DFT results

We ran DFT-r2SCAN on Hf3MoW2C3N3 (P31m) and found that its computed VBM–CBM gap is 0.00 eV.

We ran DFT-PBE on Hf$_{Ti}$ in TiWCo$_{6}$ (P4/mmm, #123) (1 out of 4) and found that its substitution energy E$_{sub}$ is 0.23 eV.

When GaAlAsSb (Cm, #8) is calculated with DFT-PBEsol, the a-axis length is 13.81 Å, the b is 4.174 Å, the lattice parameter c is 7.233 Å, the volumetric mass density is 4.745 g/cm³, the mean NN distance is 2.507 Å and the conventional unit cell angle β is 100.1 deg.

We ran DFT-PBE on the (11-20) surface of CdZnTe2 (P3m1) (9.0 Å film) and found that its computed smallest valence-to-conduction band gap at the same k-point is 1.738 eV.

We ran r2SCAN+rVV10 on Sr2TiRuO6 (P4/mmm) and found that its computed VBM–CBM gap is 0.00 eV.

We ran MACE-MPA-0 (machine-learned potential) on Sr$_{2}$SnBiP$_{2}$ (P4mm, #99) and found that its elastic tensor component C$_{44}$ is 2.30 GPa.

When the hexagonal sodium bismuthide(0001) surface (P6$_{3}$/mmc, #194) (19.3 Å slab) is calculated with DFT-HSE06, the computed smallest valence-to-conduction band gap at the same k-point is 0.409 eV. Experimentally, Na3Bi (6-layer polytype, P63/mmc) has a band gap of 0.07 eV (film, 3 layers, 4.5 K, scanning tunnelling spectroscopy).

When the (11-20) surface of α-GeTe (R3m) (4.2 Å film) is calculated with PET-MAD-S 1.6 (machine-learned potential), the E$_{surf}$ is 0.21 J/m².

When the rutile germania(001) surface (4.4 Å slab) is calculated with DFT-PBE, the conduction band minimum below the vacuum level is 6.42 eV.

When the (100) surface of PdNiGe (Pmn21) (3.9 Å film) is calculated with DFT-PBEsol, the density of states N(E) averaged over approximately E$_{F}$ ± 0.2 eV is 0.943 states/eV per atom.

When AlGa$_{2}$B$_{3}$N$_{3}$P$_{3}$ (P31m, #157) is calculated with DFT-PBE, the electron effective mass is 0.26 m₀.

When the SnGeO$_{4}$(001) surface (P2/c, #13) (10.1 Å slab) is calculated with DFT-PBE, the valence band maximum below the vacuum level is 7.37 eV.

We ran PET-OMat-S (machine-learned potential) on MgSn2Zn3S3Se3 (P31m) and found that its heat of formation is -0.60 eV/atom.

We ran PET-OMAD-S (machine-learned potential) on SnPtSe$_{4}$ (P2/m, #10) (remark: doubtful: it includes the strain energy of another functional's geometry) and found that its heat of formation is -0.39 eV/atom.

We ran DFT (LDA) on the TlAlPAs(010) surface (Pm, #6) (18.7 Å slab) and found that its computed smallest valence-to-conduction band gap at the same k-point is 0.563 eV.

When the HfWO$_{4}$(001) surface (P2$_{1}$, #4) (10.3 Å slab) is calculated with DFT-PBE, the E$_{vac}$ − E$_{F}$ is 2.76 eV.

When c-boron arsenide is calculated with GFN1-xTB (tight binding), the computed widest gap in the density of states around E$_{F}$ is 1.249 eV and the computed energy of the lowest unoccupied state relative to the highest occupied state is 1.249 eV. When it is measured, the band gap is 1.82 eV (zincblende).

When a film, in (110) orientation, of cobalt aluminide (ca. 10 Å thick, outermost aluminum exchanged for titanium) is calculated with DFT-PBEsol, the density of states N(E) averaged over approximately E$_{F}$ ± 0.2 eV is 0.876 states/eV per atom.

We ran DFT (LDA) on neutral V$_{Cd}$ (site 3 of 5) in Cd$_{5}$SeTe$_{4}$ (Cm, #8) (calculated in a cell of 30 atoms) and found that its computed widest gap in the density of states around E$_{F}$ is 0.651 eV and its computed energy of the lowest unoccupied state relative to the highest occupied state is 0.000 eV. Experiment gives undoped Cd5SeTe4 (alloy, F-43m) a band gap of 1.43 eV (photoluminescence).

When N substituting for O in InAlO3 (R-3) (1 in 24) is calculated with DFT-r2SCAN, the a-axis length is 5.116 Å, the lattice parameter c is 14.05 Å, the mean distance between the dopant and its 3 nearest neighbours is 2.027 Å and the change in cell volume per atom is 0.614 %.

We ran DFT-PBEsol on the (010) surface of SnGe2C3 (Imm2) (5.0 Å film, hydrogen-capped) and found that its slab thickness between the outermost non-H nuclei is 3.452 Å and its minimum pair distance r$_{min}$ (H atoms omitted) is 1.957 Å.

When Ca$_{2}$Au$_{2}$Pb (P4/mbm, #127) is calculated with DFT (LDA) (remark: doubtful), the density of states N(E) averaged over approximately E$_{F}$ ± 0.2 eV is 0.389 states/eV per atom.

When neutral V$_{Na}$ in Na$_{2}$CdSn (P6$_{3}$/mmc, #194) (32-atom simulation cell, with respect to the elemental phases) is calculated with DFT-PBEsol (remark: doubtful), the defect formation energy is 0.55 eV.

We ran DFT-PBE on the α-hafnium(10$\bar{1}$0) surface (8.2 Å slab) (remark: doubtful: it includes the strain energy of another functional's geometry) and found that its E$_{surf}$ is 1.85 J/m².

We ran DFT (LDA) on Cd$_{4}$Te$_{3}$S (P$\bar{4}$3m, #215) and found that its volumetric mass density is 5.854 g/cm³, its mean NN distance is 2.631 Å, its a-axis length is 6.259 Å, its S–neighbour distance averaged over the 4 closest atoms is 2.548 Å and its Te–neighbour distance averaged over the 4 closest atoms is 2.769 Å.

We ran DFT-r2SCAN on C$_{N}$ in α-LiH$_{2}$N (with 25% carbon) and found that its computed energy of the lowest unoccupied state relative to the highest occupied state is 2.083 eV.

When a 2D sheet of gamma-gallium selenide (2 monolayers) is calculated with rev-vdW-DF2, the conduction band minimum below the vacuum level is 4.31 eV. Measurements on GaSe (phase not stated) find an electron affinity of 3.35 eV.

When the SrNiO$_{2}$(001) surface (Cmcm, #63) (7.4 Å slab) is calculated with DFT-PBEsol, the mean NN distance is 2.006 Å, the separation of the film's two opposite outermost atomic planes is 5.662 Å and the shortest interatomic distance is 1.811 Å.

When the (11-20) surface of Ga5P2As2Sb (R3m) (4.1 Å film) is calculated with DFT-PBE, the computed VBM–CBM gap is 1.54 eV.

When the BaIn$_{4}$(100) surface (I4/mmm, #139) (4.9 Å slab) is calculated with DFT-PBEsol, the density of states N(E) averaged over approximately E$_{F}$ ± 0.2 eV is 0.786 states/eV per atom.

We ran SevenNet-0 (machine-learned potential) on neutral V$_{Al}$ in Ga$_{2}$AlPSb$_{2}$ (P3m1, #156) (24-atom simulation cell, with respect to the elemental phases) and found that its defect formation energy is 1.05 eV.

When the SrAuSi$_{3}$(100) surface (I4mm, #107) (8.8 Å slab) is calculated with DFT-r2SCAN, the mean NN distance is 2.602 Å, the separation of the film's two opposite outermost atomic planes is 6.834 Å and the shortest interatomic distance is 2.419 Å.